{"compound": "Zr₂RuSi", "space_group": "P6₃/mmc", "method": "DFT (r2SCAN)", "volume [Å³/atom]": 19}
{"compound": "NaCl-type yttrium arsenide", "experiment": "volume 24.21 Å³/atom (diffraction)", "method": "PET-OMat-S (machine-learned potential)", "volume [Å³/atom]": 25}
{"compound": "PbSb2O6", "space_group": "P-31m", "system": "+1% biaxial strain in the (0001) plane", "experiment": "unstrained PbSb2O6 (P-31m): volume 14.54 Å³/atom (diffraction)", "method": "DFT (PBEsol)", "volume [Å³/atom]": 15}
{"compound": "CaAl2Se4", "space_group": "I-4", "method": "PET-OMAD-S (machine-learned potential)", "volume [Å³/atom]": 25}
{"compound": "Nb₂CSn MAX phase", "method": "DFT (r2SCAN)", "volume [Å³/atom]": 16}
{"compound": "delafossite CuInO2", "space_group": "R-3m", "experiment": "volume 13.60 Å³/atom (diffraction)", "method": "DFT (PBEsol)", "volume [Å³/atom]": 14}
{"compound": "Li₈Se₃O", "space_group": "Pm3̄m", "method": "DFT (PBEsol)", "volume [Å³/atom]": 15}
{"compound": "beta-cristobalite silicon dioxide", "space_group": "I4̄2d", "experiment": "SiO2 (P3221): volume 12.54 Å³/atom (diffraction)", "method": "PET-OMat-S (machine-learned potential)", "volume [Å³/atom]": 16}
{"compound": "lithium antimonide (Li₃Sb)", "space_group": "Fm3̄m", "system": "at 4.5 GPa", "experiment": "Li3Sb (Fm-3m) at ambient pressure: volume 17.64 Å³/atom (diffraction)", "method": "DFT (PBE)", "volume [Å³/atom]": 16}
{"compound": "NaNCO", "space_group": "R3m", "experiment": "volume 13.93 Å³/atom (diffraction)", "method": "LAK", "volume [Å³/atom]": 13}
{"compound": "hexagonal zinc sulphide", "experiment": "volume 19.81 Å³/atom (diffraction)", "method": "PET-OMat-S+D3(BJ) (machine-learned potential)", "volume [Å³/atom]": 19}
{"compound": "Al3As2Sb", "space_group": "I-4m2", "method": "DFT (LDA)", "volume [Å³/atom]": 24}
{"compound": "cubic cesium germanium tribromide", "space_group": "Pm3̄m", "method": "MACE-MPA-0 (machine-learned potential)", "volume [Å³/atom]": 36}
{"compound": "TiCd", "space_group": "P4/nmm", "experiment": "volume 18.88 Å³/atom (diffraction)", "method": "PET-OMAD-S (machine-learned potential)", "volume [Å³/atom]": 18}
{"compound": "wurtzite InN", "space_group": "P63mc", "system": "+3% biaxial strain in the (0001) plane", "experiment": "unstrained InN (P63mc): volume 15.39 Å³/atom (diffraction)", "method": "GFN1-xTB (tight binding)", "volume [Å³/atom]": 18}
{"compound": "marcasite-type osmium diphosphide", "experiment": "volume 14.45 Å³/atom (120 K, diffraction)", "method": "PET-OMAD-S (machine-learned potential)", "volume [Å³/atom]": 15}
{"compound": "MoCu", "space_group": "P4/mmm", "method": "DFT (PBEsol)", "volume [Å³/atom]": 13}
{"compound": "L11 PtCu", "space_group": "R3̄m", "system": "+4.5% axial strain in the [0001] direction", "method": "EAM (force field)", "volume [Å³/atom]": 13}
{"compound": "AgSb", "space_group": "P3m1", "method": "BLYP", "remark": "doubtful: it relaxed to a cell whose proportions differ from the given one's by over 8%", "volume [Å³/atom]": 27}
{"compound": "Cu2O", "space_group": "Pn-3m", "system": "at 8 GPa", "experiment": "Cu2O (Pn-3m) at ambient pressure: volume 12.96 Å³/atom (diffraction)", "method": "rigid-ion Morse (force field)", "volume [Å³/atom]": 12}
{"compound": "fcc calcium", "space_group": "Fm3̄m", "experiment": "volume 43.34 Å³/atom (diffraction)", "method": "DFT (r2SCAN)", "volume [Å³/atom]": 43}
{"compound": "GaAl₂P₂As", "space_group": "I4̄m2", "method": "SCAN", "volume [Å³/atom]": 21}
{"compound": "NaCl-type tin antimonide", "experiment": "volume 28.79 Å³/atom (diffraction)", "method": "DFT (PBE)", "volume [Å³/atom]": 30}
{"compound": "Al₂AsSb", "space_group": "P4̄m2", "system": "+2% (001) biaxial strain", "method": "PET-OMat-S (machine-learned potential)", "volume [Å³/atom]": 27}
{"compound": "YScAlN₃", "space_group": "P3m1", "system": "-1% (0001) biaxial strain", "method": "PW91", "volume [Å³/atom]": 11}
{"compound": "CdZnO₂", "space_group": "P4̄m2", "method": "PET-OMAD-S (machine-learned potential)", "volume [Å³/atom]": 14}
{"compound": "zinc-blende AlP", "space_group": "F-43m", "system": "at 2 GPa", "method": "rSCAN", "volume [Å³/atom]": 20}
{"compound": "cubic antiperovskite Ca₃NSb", "system": "-1% (111) biaxial strain", "experiment": "unstrained Ca3NSb (Pm-3m): volume 22.87 Å³/atom (diffraction)", "method": "PBE+D4", "volume [Å³/atom]": 22}
{"compound": "TiMo₂CN₂", "space_group": "P6̄m2", "method": "DFT (r2SCAN)", "volume [Å³/atom]": 10}
{"compound": "AlB2N2P", "space_group": "P3m1", "method": "DFT (PBEsol)", "volume [Å³/atom]": 10}
{"compound": "CaGe2", "space_group": "P-3m1", "method": "DFT (LDA)", "volume [Å³/atom]": 22}
{"compound": "hexagonal Ti₃Sn", "method": "DFT (PBE)", "volume [Å³/atom]": 18}